[DFT-LDA] scandium indium aluminum nitride (Sc2InAl2N5) (Immm) (remark: doubtful: it includes the strain energy of another functional's geometry): energy of formation = -1.66 eV/atom
[WC] CuPt-ordered Ga2PAs (R3m): volume = 21.8 Å³/atom
[DFT (PBE)] zinc selenide (ZnSe) (P6_3mc), on the lattice of ZnS: lowest optical phonon at the zone centre (negative if imaginary) = 30.74 cm⁻¹, mean electronic relative permittivity = 6.966, long-wavelength refractive index (mean over directions) = 2.639; vs experiment: unstrained ZnSe (F-43m): refractive index 2.44 (in the infrared); unstrained ZnSe (cubic, F-43m): electronic permittivity 5.9
[HSE06@PBE] orthorhombic tridymite (SiO2) (C222_1), -2.4% biaxial strain in the (100) plane (remark: doubtful: differences from other cells or methods may come from unequal k-meshes, smearings or other settings): calculated band gap = 7.53 eV; vs experiment: unstrained SiO2 (amorphous, fused silica): band gap 9.0 eV (298 K)
[MACE-MPA-0 (machine-learned potential)] magnesium cadmium zinc oxide (Mg6CdZnO8) (C2/m): bulk modulus = 147 GPa
[DFT (PBE)] Ni6GeSi (P4/mmm), +2% uniaxial strain along [001]: energy relative to the unstrained cell = 2.485 meV/atom, uniaxial stress, positive in tension = 3.767 GPa
[PBE+D3(BJ)] Al3PAsSb (Cm) (remark: doubtful): mean electron mass = 0.33 m_e
[SevenNet-l3i5+D3(BJ) (machine-learned potential)] ScAlO3 (Cm), -2% biaxial strain in the (100) plane: energy relative to the unstrained cell = 4.626 meV/atom, mean in-plane stress, positive in tension = -3.599 GPa
[MACE-MPA-0 (machine-learned potential)] titanium molybdenum nitride (TiMo3N4) (P-3m1): lowest optical phonon at the zone centre (negative if imaginary) = 107.1 cm⁻¹
[DFT (PBEsol)] TiNiGa (P-62m): energy of formation = -0.60 eV/atom
[PBE+D3(BJ)] zinc-blende InSb, -2% uniaxial strain along [001]: lowest optical phonon at the zone centre (negative if imaginary) = 174.3 cm⁻¹
[r2SCAN+rVV10] iridium nickel silicide (IrNiSi4) (R-3m), at 2 GPa: calculated band gap = 0.00 eV
[PET-MAD-S 1.6+D3(BJ) (machine-learned potential)] gold aluminum fluoride (AuAlF4) (Cmmm): energy of formation = -2.61 eV/atom
[DFT (PBE)] LaScSn (I4/mmm): volume = 30.0 Å³/atom
[DFT (PBE)] cubic CsLiMoO4: volume = 22.1 Å³/atom
[DFT (PBE)] lithium bismuth niobium oxide (Li2BiNbO6) (R-3), -0.5% biaxial strain in the (0001) plane: lattice constant a = 5.240 Å, lattice constant c = 14.53 Å, density = 5.939 g/cm³, mean distance to the nearest neighbour = 1.981 Å, shortest distance from Bi to its first shell of neighbours = 2.134 Å, longest distance from Bi to its first shell of neighbours = 2.134 Å
[HSE06@PBE] HfZrSiGeO8 (I-4m2), +3.6% biaxial strain in the (001) plane, other dimensions held: calculated band gap = 6.10 eV
[DFT (PBE)] Ta (Pm-3n): density of states within about 0.2 eV of the Fermi level = 0.959 states/eV per atom, energy relative to the bcc structure = 26.27 meV/atom
[PET-OMAD-S (machine-learned potential)] strontium aluminum zirconium oxide (SrAl2ZrO6) (R32): volume = 10.2 Å³/atom
[DFT (PBEsol)] VW2CN2 (P3m1), on the lattice of NbW2CN2: mean distance to the nearest neighbour = 2.181 Å, mean distance from the V site to its 6 nearest neighbours = 2.190 Å
[PET-OMAD-S (machine-learned potential)] PbSi3C2Ge2 (Cmm2): volume = 16.9 Å³/atom
[DFT (PBEsol)] lanthanum iron aluminum oxide (La2FeAlO6) (R-3), -4.5% uniaxial strain along [0001], other dimensions held: calculated band gap = 0.00 eV
[DFT (r2SCAN)] calcium strontium hafnium oxide (CaSrHf2O6) (P4/mmm): energy of formation = -3.65 eV/atom
[DFT (PBE)] tin oxide (SnO2) (P6_222): volume = 23.2 Å³/atom; vs experiment: SnO2 (P42/mnm): volume 11.92 Å³/atom (diffraction)
[DFT (PBEsol)] monoclinic WP2, +0.5% biaxial strain in the (010) plane: density of states within about 0.2 eV of the Fermi level = 0.274 states/eV per atom, energy relative to the unstrained cell = 1.137 meV/atom, mean in-plane stress, positive in tension = 2.519 GPa
[HSEsol] Ga2Se2Te (R-3m): calculated band gap = 0.00 eV
[DFT (PBEsol)] copper titanium sulfide (Cu4TiS4) (I-42m), -4.5% biaxial strain in the (001) plane: energy relative to the unstrained cell = 30.64 meV/atom, mean in-plane stress, positive in tension = -6.651 GPa
[PET-OMat-S (machine-learned potential)] Co3Rh intermetallic (P-6m2): energy of formation = 0.04 eV/atom
[PET-MAD-S 1.6+D3(BJ) (machine-learned potential)] Ba2Cd2BiAsF2 (P4mm), +1% biaxial strain in the (001) plane: volume = 24.8 Å³/atom
[PET-OMat-S (machine-learned potential)] InScN2 (P3m1): shear modulus (Hill average) = 50.10 GPa, Young's modulus (Hill average) = 133.0 GPa, elastic constant C11 = 211.4 GPa, elastic constant C12 = 105.2 GPa, elastic constant C13 = 90.93 GPa, elastic constant C33 = 166.7 GPa
[DFT (r2SCAN)] tantalum phosphide (TaP) (P-6m2), -1.5% biaxial strain in the (11-20) plane: lattice constant a = 3.293 Å, lattice constant c = 3.265 Å, density = 11.32 g/cm³, mean distance to the nearest neighbour = 2.508 Å, shortest distance from P to its first shell of neighbours = 2.508 Å, longest distance from P to its first shell of neighbours = 2.521 Å; vs experiment: unstrained TaP (tetragonal, I41md): density 11.15 g/cm³
[GW (G0W0@PBE)] WSeTe (P-6m2): calculated smallest direct gap = 1.022 eV